First-principles data

Crystal, Space group, Case, Method, Remark, Result, measured
LaPS, "Pnma, orthorhombic", -, DD-r²SCANH with spin-orbit coupling, -, theoretical E_gap 0.95 eV, -
Zn3Zr3N, "Fd-3m, cubic", O in an interstitial position (O_{i}), r2SCAN, -, O binding energy (one added atom) 5.44 eV; volume change on inserting one O atom 0.6 Å³; change in total magnetic moment of the cell on adding one O atom 1.31 μ_B, -
VPb31Se32, "Pm-3m, cubic", -, r²SCAN+rVV10, -, mass density 8.15 g/cm^3; energy above the lowest-energy combination of other phases 16 meV/atom; cohesive energy per atom 3.60 eV per atom, -
InCaI3, "Cmcm, orthorhombic", -, G0W0@r²SCAN (with r²SCAN's spin-orbit coupling added), -, "theoretical min. direct gap (G0W0, incl. SOC) 4.55 eV; theoretical energy difference between the lowest direct and fundamental quasiparticle gaps (G₀W₀ including spin–orbit coupling) 0.15 eV", -
SnTl2SeS2, "C2/m, monoclinic", -, r2SCAN, -, theoretical E_gap 0.98 eV, -
Si2(CN2)N2, Aea2, (110) surface, r2SCAN, perhaps lowered by a distortion, surface energy 1.47 J m⁻², -
Al6TaTi, "P4/mmm, tetragonal", (1 0 1) surface plane, r2SCAN, -, surface energy 1.96 J m⁻², -
Ni2LaSi, "R-3m, rhombohedral", -, r2SCAN, -, mass density 6.81 g/cm^3; energy above the lowest-energy combination of other phases -14 meV/atom; cohesive energy per atom 5.13 eV per atom; DOS at the Fermi level 0.56 per eV per atom, -
InSiTe3, "P-31m, trigonal", (10-13) surface plane, r²SCAN+rVV10, -, surface energy 0.24 J m⁻², -
In2Pt3, "P6_3/mmc, hexagonal", (0001) surface plane, r2SCAN, -, r²SCAN ΔE_ads(H) -0.59 eV; r²SCAN ΔE_ads(S) -0.78 eV; r2SCAN adsorption energy of H relative to that of S 0.19 eV, -
VSrO3, "P4/mbm, tetragonal", -, r²SCAN+U, -, volume 11.5 A^3/atom, VSrO3 (Pm-3m): volume 11.33 Å³/atom (diffraction)
BaMn3O6, Pnma, -, r2SCAN, -, shear modulus μ 40 GPa; Young's modulus E 107 GPa, -